Calculated properties

CoNiGe (space group P3m1) was studied in PBEsol, where its average volume per atom equals 11.2 A^3/atom. Within GFN1-xTB (tight binding), ZrTi7N4 (space group Cm) (+2% biaxial strain in the (001) plane) (remark: doubtful: this method may have relaxed the cell to another structure than the given one) is found to have an average volume per atom of 11.9 A^3/atom. Within vdW-DF-cx, Pb2HfSnO6 (space group C2/m) is found to have an average volume per atom of 13.9 A^3/atom. rubidium aluminum oxide (RbAlO<sub>2</sub>) (space group Pna2<sub>1</sub>) was studied in PBE, where its average volume per atom equals 16.1 A^3/atom. Experimentally, RbAlO2 (Fd-3m) has a volume of 15.47 Å³/atom (diffraction). HfTaS3Se (space group P3m1) (-2.25% axial strain in the [1-100] direction) was studied in r2SCAN+D3(BJ)-ATM, where its average volume per atom equals 21.4 A^3/atom. Within SevenNet-0 (machine-learned potential), PbGe<sub>4</sub>Se<sub>3</sub>Te<sub>2</sub> (space group R3m) (+1.2% (0001) biaxial strain) is found to have an average volume per atom of 27.5 A^3/atom. the Co-Ni-Cu compound CoNi<sub>2</sub>Cu<sub>2</sub> (space group R3m) was studied in PET-OMat-S (machine-learned potential), where its average volume per atom equals 11.1 A^3/atom. Within r²SCAN, zirconium titanium nitride (Zr<sub>4</sub>TiN<sub>5</sub>) (space group R-3m) is found to have an average volume per atom of 11.6 A^3/atom. Within r²SCAN, silver indium tantalum oxide (Ag<sub>2</sub>InTaO<sub>5</sub>) (space group P4mm) is found to have an average volume per atom of 14.4 A^3/atom. Within r²SCAN, ZrVTi<sub>2</sub>Ge<sub>2</sub>Si<sub>6</sub> (space group C2) is found to have an average volume per atom of 14.7 A^3/atom. the Mn-Fe-Co compound MnFeCo<sub>6</sub> (space group P4/mmm) (+1.2% (100) biaxial strain) was studied in MEAM (force field), where its average volume per atom equals 11.3 A^3/atom. tungsten molybdenum carbide (W<sub>5</sub>Mo<sub>2</sub>C<sub>7</sub>) (space group Cm) (+1.2% axial strain in the [001] direction) was studied in r²SCAN, where its average volume per atom equals 10.5 A^3/atom.